First-principles data

| Compound | Symmetry | Case | Theory | Remark | Result | lab value |
|---|---|---|---|---|---|---|
| cadmium zinc oxide Cd₃ZnO₄ | C2/m | - | LDA (VWN) | doubtful: it includes the strain energy of another functional's geometry | ΔE vs. C2/m order -0.014 meV per atom | - |
| silver copper aluminum oxide AgCu₂Al₃O₆ | C2/m | - | PBE | - | calculated lowest direct bandgap 2.205 eV | - |
| LiScO2 | P63/mmc | - | r2SCAN | - | directional harmonic mean hole mass ⟨1/m_h*⟩⁻¹ 1.178 m0 | - |
| Mn-Fe-Pd-Ni compound Mn₂Fe₂PdNi₃ | Pmmm | [010] axis strained uniaxially by -0.75% | AM05 | - | magnetic moment per atom 1.82 μB/atom | - |
| nickel indium antimonide Ni₂InSb | Pmn2₁ | [001] axis strained by -4.5%, remaining dimensions unchanged | PBEsol | - | average distance from each atom to its closest neighbor 2.538 Å; minimum first-shell coordination distance d_min of Sb 2.507 Å; distance from antimony to the furthest atom in its first coordination sphere 2.626 Å | - |
| magnesium cadmium zinc telluride Mg₂Cd₃ZnTe₆ | C222 | [100] axis strained uniaxially by -0.5% | r2SCAN | - | conduction-band effective mass 0.14 m0 | - |
| cobalt antimonide CoSb₃ | Im3̄ | - | r2SCAN | without LO-TO splitting | maximum zone-center phonon frequency (no LO-TO splitting) 268 cm-1 | highest zone-centre phonon 275 cm⁻¹ (skutterudite, highest infrared-active F_u mode, far-infrared spectroscopy) |
| hcp Ag | P63/mmc | - | PBEsol | - | electronic density of states near the Fermi level (within about 0.2 eV) 0.290 states/eV per atom; average band velocity magnitude at E_F 12.89 10⁵ m/s | - |
| cadmium manganese sulfide CdMnS₂ | Cm | - | PBE+U | - | volume 24.6 A^3/atom | - |
| cubic TiSrO₃ | - | - | GW (G0W0 from PBE) | - | calculated band gap 3.42 eV | band gap 3.25 eV (perovskite, ellipsometry) |
| Be₂K₂AsP | P6̄m2 | - | PBEsol | - | volume 21.3 A^3/atom | - |
| hcp Tl | - | +1% biaxial (0001) strain at constant perpendicular cell length | PET-OMAD-S (machine-learned potential) | - | frequency of the lowest Γ-point optical mode (negative values denote imaginary frequencies) 25.56 cm-1 | - |
| tantalum niobium tungsten selenide TaNbW₂Se₈ | P6̄m2 | [112̄0] axis strained uniaxially by -1.5% | PBE+D3(BJ) | - | calculated band gap 0.00 eV | - |
| zirconium tungsten oxide ZrWO₅ | Pmm2 | - | PBE | - | lattice parameter a 3.846 Å; cell length b 8.202 Å; cell length c 6.222 Å; ρ 6.008 g/cm3; average distance from each atom to its closest neighbor 1.888 Å; minimum first-shell coordination distance d_min of Zr 1.966 Å | - |
| MgH₄ZnO₄ | P2/m | - | GW (G0W0 from PBE) | - | calculated lowest direct bandgap 5.743 eV | - |
| gallium phosphide GaP | P6₃mc | in the unit cell of InP | PBE | - | frequency of the lowest Γ-point optical mode (negative values denote imaginary frequencies) 80.54 cm-1 | - |
| Y₂GeO₅ | C2/c | -1.6% biaxial strain parallel to (001) | PBE | - | directional harmonic mean hole mass ⟨1/m_h*⟩⁻¹ 1.764 m0; strain energy per atom 4.546 meV per atom; average of the two in-plane principal stresses (tension taken as positive) -2.988 GPa | - |
| SiO₂ | I4₁/amd | [100] axis strained by -2.4%, remaining dimensions unchanged | SevenNet-0+D3(BJ) (machine-learned potential) | without LO-TO splitting | maximum zone-center phonon frequency (no LO-TO splitting) 988 cm-1 | unstrained SiO2 (P42/mnm): highest zone-centre phonon 966.2 cm⁻¹ (Raman) |
| Pt6Ge2Si | P-62m | +2% uniaxial strain along [1-100] | LDA | - | ⟨ε_⊥⟩ -0.865 % | - |
| CaGe2 | P63mc | - | MACE-MPA-0 (machine-learned potential) | - | volume 23.7 A^3/atom | - |
| niobium tantalum oxide Nb₃TaO₈ | Cmmm | in the unit cell of Nb₃VO₈ | r2SCAN | - | average distance from each atom to its closest neighbor 1.966 Å; mean bond length between the Ta site and its 6 nearest neighbours 1.989 Å | - |
| ZrGe2SiO8 | Pmmm | - | SevenNet-l3i5 (machine-learned potential) | - | volume 10.3 A^3/atom | - |
| Mo2SSe2Te | Cm | +1.2% uniaxial strain along [001] | PBE+D3(BJ) | - | directional harmonic mean hole mass ⟨1/m_h*⟩⁻¹ 1.008 m0; strain energy per atom 1.442 meV per atom; uniaxial stress σ (positive in tension) 2.002 GPa | - |
| hafnium niobium nitride HfNb₅N₆ | C2/m | [100] axis strained by +1.5%, remaining dimensions unchanged | SevenNet-0 (machine-learned potential) | - | strain energy per atom 3.049 meV per atom; uniaxial stress σ (positive in tension) 5.759 GPa | - |
| Co-Au compound Co₃Au | Pm3̄m | [111] axis strained uniaxially by +3% | PBE | - | magnetic moment per atom 1.30 μB/atom | - |
| gallium aluminum nitride Ga₃AlN₄ | P3m1 | - | SevenNet-l3i5 (machine-learned potential) | - | volume 11.4 A^3/atom | - |
| CoAg3 | Pmm2 | +3% uniaxial strain along [100] | PBEsol | - | distance from cobalt to the furthest atom in its first coordination sphere 2.811 Å; ⟨ε_⊥⟩ -1.012 % | - |
| hafnium titanium nitride HfTi₆N₇ | C2/m | [001] axis strained uniaxially by -1.6% | PBE | - | electronic density of states near the Fermi level (within about 0.4 eV) 0.409 states/eV per atom; strain energy per atom 3.266 meV per atom; uniaxial stress σ (positive in tension) -6.298 GPa | - |
| Au2Bi | Fd-3m | at 0.5 GPa | PBE | - | volume 21.9 A^3/atom | Au2Bi (Fd-3m) at ambient pressure: volume 20.87 Å³/atom (diffraction) |
| Al₃Fe₃Se₄O₄ | R3m | - | PBE | - | formation energy -0.94 eV per atom | - |
| barium zirconium sulfide BaZrS₃ | P6₃/mmc | - | PBE | - | lattice parameter a 6.915 Å; cell length c 6.254 Å; ρ 4.164 g/cm3; average distance from each atom to its closest neighbor 2.742 Å | - |
| lanthanum lutetium scandium oxide La₂LuScO₆ | P6̄m2 | - | PBEsol | - | formation energy -3.55 eV per atom | - |